Crystal; Space group; measured; Theory; Result
GaV2C; P63/mmc; a = 2.93, c = 12.84 Å (MAX phase), density = 6.39 g/cm³ (theoretical density from lattice parameters); DFT (r2SCAN); "a-axis length 2.920 Å; c-axis lattice parameter 12.79 Å; density ρ 6.457 g/cm³; mean nearest-neighbour distance 2.183 Å; average distance from Ga to its 12 nearest neighbors 2.805 Å"
PdNi2; P-3m1; -; DFT (PBEsol); "a-axis length 2.598 Å; c-axis lattice parameter 6.158 Å; density ρ 10.33 g/cm³; mean nearest-neighbour distance 2.475 Å; average distance from Pd to its 12 nearest neighbors 2.603 Å"
chalcopyrite-type CuPN2; -; a = 4.503, c = 7.616 Å (powder X-ray diffraction); hybrid DFT (HSE06); "a-axis length 4.483 Å; c-axis lattice parameter 7.619 Å; density ρ 5.314 g/cm³; mean nearest-neighbour distance 1.757 Å; average distance from Cu to its 4 nearest neighbors 2.117 Å"
monoclinic CoGe; C2/m; a = 11.65, b = 3.807, c = 4.945 Å (on the paper's own axes), density = 8.24 g/cm³ (Ni3Sn4 type, pycnometric); DFT (r2SCAN); "a-axis length 11.61 Å; lattice constant b 3.712 Å; c-axis lattice parameter 4.876 Å; density ρ 8.425 g/cm³; mean nearest-neighbour distance 2.371 Å; lattice parameter β (conventional cell) 99.23 °"